DFT results

## As1 Ga2 In1 P2 [I-4m2, no. 119]
r2SCAN results
lattice parameter a: 4.004 Å
c lattice constant: 17.09 Å
ρ: 4.742 g/cm³
mean nearest-neighbor separation: 2.424 Å
min. In–1NN distance: 2.533 Å
longest In bond length in the first coordination shell: 2.533 Å

## α-GeTe [R3m, no. 160]
r2SCAN results
lattice parameter a: 4.187 Å
c lattice constant: 11.07 Å
ρ: 5.935 g/cm³
mean nearest-neighbor separation: 2.813 Å
min. Te–1NN distance: 2.813 Å
longest Te bond length in the first coordination shell: 3.303 Å
experiment: a = 4.165, c = 10.67 Å (rhombohedral distorted rocksalt, 309 K, hexagonal setting, neutron powder diffraction), density 6.19 g/cm³ (298 K)

## thortveitite-type In2Ge2O7 [C2/m], +1% biaxial strain in the (001) plane
r2SCAN results
lattice parameter a: 6.768 Å
cell parameter along the b axis: 8.912 Å
c lattice constant: 4.902 Å
ρ: 5.613 g/cm³
mean nearest-neighbor separation: 1.817 Å
min. In–1NN distance: 2.134 Å
experiment: In2Ge2O7 (C2/m): a = 6.647, b = 8.773, c = 4.918 Å (300 K, X-ray diffraction, on the paper's own axes)

## intermetallic ScPd4ZnGa2 [P4/mmm, no. 123]
r2SCAN results
remark: doubtful: the k-mesh, or the interpolation on it, may be too coarse
lattice parameter a: 4.383 Å
c lattice constant: 6.272 Å

## NbRhNi4 [F-43m]
r2SCAN results
lattice parameter a: 6.598 Å
ρ: 9.958 g/cm³
mean nearest-neighbor separation: 2.459 Å
mean interatomic distance between nickel and its 6 nearest neighbouring atoms: 2.333 Å

## Al3 Ga1 N3 P1 [Cm, no. 8]
r2SCAN results
lattice parameter a: 12.17 Å
cell parameter along the b axis: 3.310 Å
c lattice constant: 5.738 Å
ρ: 3.610 g/cm³
mean nearest-neighbor separation: 1.961 Å
lattice parameter β (conventional cell): 117.1 degrees

## MgCd2HgS4 [I-42m], -0.5% biaxial strain in the (001) plane
r2SCAN results
lattice parameter a: 5.797 Å
c lattice constant: 11.78 Å
ρ: 4.850 g/cm³
mean nearest-neighbor separation: 2.486 Å
min. Hg–1NN distance: 2.570 Å
longest Hg bond length in the first coordination shell: 2.570 Å

## Cd4HgTe5 [I-4m2]
r2SCAN results
lattice parameter a: 4.648 Å
c lattice constant: 32.70 Å
ρ: 6.058 g/cm³
mean nearest-neighbor separation: 2.840 Å